Simulation summary

## In4N2AsSb (Pmm2)
DFT (PBEsol) results
E_f: 0.19 eV atom⁻¹

## Li5Pd (P-62m)
DFT (PBEsol) results
lowest zone-center optical phonon frequency (negative if imaginary): 120.3 cm⁻¹

## SnTi2 (I4/mmm)
r2SCAN meta-GGA results
density of states within about 0.2 eV of the Fermi energy: 1.082 states/eV per atom
⟨vF⟩: 1.886 10⁵ m/s
Drude ħω_p (rms average over x, y and z): 2.659 eV
bare in-plane plasma frequency ωp,ab: 2.405 eV
ħω_p,c: 3.106 eV
orientation-averaged ρλ product: 16.65 10⁻¹⁶ Ω m²

## tricalcium tungstate (P21/c)
DFT (PBEsol) results
cell volume per atom: 12.7 Å³/atom
experiment: volume 12.91 Å³/atom (diffraction)

## LiNa2O3 (Cm)
r2SCAN meta-GGA results
average distance from Li to its 5 nearest neighbors: 2.072 Å
average distance from Na to its 5 nearest neighbors: 2.357 Å

## CuMg2I6 (C2/m)
rVV10 results
E_f: -1.05 eV atom⁻¹

## PbMoF6 (R-3)
optB86b-vdW results
net magnetic moment μ: 0.25 Bohr magnetons per atom

## Ta2Se (P4/nmm)
BEEF-vdW results
density of states within about 0.4 eV of the Fermi energy: 0.591 states/eV per atom

## CaSr3K2Rb2P4 (Fmm2)
r2SCAN meta-GGA results
remark: without LO-TO splitting
maximum zone-center phonon frequency (no LO-TO splitting): 238 cm⁻¹

## GaInSc2N4 (Amm2), -3.6% uniaxial deformation along [100]
PBE0 results
computed band-gap energy: 3.13 eV

## Tl2MgSe4 (R-3m)
BEEF-vdW results
E_f: -0.46 eV atom⁻¹

## SnSi2 (P3m1), +3.6% isotropic strain within the (0001) plane
N12 results
strain-induced change in total energy: 29.34 meV/atom
mean in-plane stress σ∥ (positive = tensile): 5.120 GPa

## VSrF6 (R-3m), +1% isotropic strain within the (11-20) plane
r2SCAN meta-GGA results
net magnetic moment μ: 0.12 Bohr magnetons per atom

## Ni2LuYSb2 (P-4m2)
PET-OMat-S (machine-learned potential) results
cell volume per atom: 20.9 Å³/atom

## sodium antimony disulfide (C2/c)
HSE06 hybrid DFT results
remark: doubtful: the result may owe much to the strain of another method's geometry
computed band-gap energy: 0.90 eV
experiment: optical gap 1.73 eV (at room temperature, by diffuse reflectance, on a powder)

## cobalt metasilicate (Pmma)
rVV10 results
remark: doubtful: the cell isn't fully relaxed
largest atomic spin magnetic moment: 2.516 μ_B

## K3CsH4 (I4/mmm), external pressure of 4.5 GPa
WC results
computed smallest valence-to-conduction band gap at the same k-point: 2.039 eV

## CoPd5 (P-62m), +2.25% biaxial strain in the (10-10) plane
optB88-vdW+SOC results
density of states within about 0.2 eV of the Fermi energy: 1.468 states/eV per atom
largest atomic spin magnetic moment: 2.136 μ_B
maximum on-site orbital magnetic moment (absolute value): 0.128 μ_B

## As2SnSe5 (P1)
PET-OMAD-S+D3(BJ) (machine-learned potential) results
E_f: -0.05 eV atom⁻¹

## Sn3ZrO8 (Pmmm)
r2SCAN+D3(BJ) results
cell volume per atom: 12.2 Å³/atom

## Cd2MgS3 (P63mc)
r2SCAN meta-GGA results
lowest zone-center optical phonon frequency (negative if imaginary): 28.00 cm⁻¹

## AgCd3Ba2 (R-3m), in the Ba2Mg3Ag lattice
HSE06 hybrid DFT results
density of states within about 0.2 eV of the Fermi energy: 0.761 states/eV per atom

## Nb6CN5 (P-6m2)
DFT (PBEsol) results
remark: without LO-TO splitting
maximum zone-center phonon frequency (no LO-TO splitting): 687 cm⁻¹

## LiAlC2O6 (R-3)
DFT-LDA results
cell volume per atom: 8.3 Å³/atom

## CsRbTe (P42/mmc)
TASK results
direction-averaged hole mass mh (harmonic mean): 2.360 m0

## BiZn3Ca3As2H3 (R3)
DFT (PBEsol) results
remark: doubtful
orientationally averaged electronic relative permittivity εr,∞: 12.33
orientationally averaged refractive index in the long-wavelength limit: 3.512

## TiHfGeSi3 (C2)
PET-MAD-S 1.6 (machine-learned potential) results
cell volume per atom: 15.5 Å³/atom

## Sr4AsBiO (I4mm), on the lattice of Sr4PBiO
DFT (PBEsol) results
lowest zone-center optical phonon frequency (negative if imaginary): 61.05 cm⁻¹

## Al5Ga2As4Sb3 (R3m)
optB86b-vdW results
remark: doubtful: it includes the strain energy of another functional's geometry
E_f: -0.28 eV atom⁻¹

## Ru4NbHfTi2 (P4/mmm)
HSE06 hybrid DFT results
density of states within about 0.2 eV of the Fermi energy: 0.280 states/eV per atom

## AlMg3 (Pm-3m)
r2SCAN meta-GGA results
density of states within about 0.2 eV of the Fermi energy: 0.379 states/eV per atom
Drude ħω_p (rms average over x, y and z): 7.860 eV
orientation-averaged ρλ product: 9.285 10⁻¹⁶ Ω m²

## AuLaSb (P63mc)
rSCAN results
E_f: -1.02 eV atom⁻¹